Computed values

r2SCANh predicts that GaS (R$\bar{3}$m) has a calculated E$_g$^dir of 2.430 eV. In the lab, GaS (3-layer polytype, R-3m) shows a band gap of 2.55 eV (film, room-temperature photoluminescence). HSE06 predicts that InZnScO$_4$ (R3m) has a calculated E$_g$^dir of 3.523 eV. LDA gives calcite-type GaBO$_3$ a calculated E$_g$^dir of 4.237 eV. GFN1-xTB (tight binding) predicts that beta-Si$_3$N$_4$ (P6$_3$/m) (+1.5% shear strain between [1-100] and [11-20]) has a calculated E$_g$^dir of 5.190 eV. Experiment gives unstrained Si3N4 (γ, spinel, Fd-3m) a band gap of 5.05 eV. HSE06@PBE gives delafossite InAgO$_2$ (R$\bar{3}$m) a calculated E$_g$^dir of 2.528 eV. As measured, InAgO2 (R-3m) has a smallest direct gap of 3.0 eV (3-layer polytype, powder, diffuse reflectance). RPBE predicts that HfGe3O8 (Cmmm) (-3.6% biaxial strain in the (001) plane) has a calculated E$_g$^dir of 2.409 eV. HSE06@PBE gives Al$_2$GaSb$_2$As (Imm2) a calculated E$_g$^dir of 1.028 eV. PBEsol gives SiGe (Pmna) a calculated E$_g$^dir of 0.472 eV.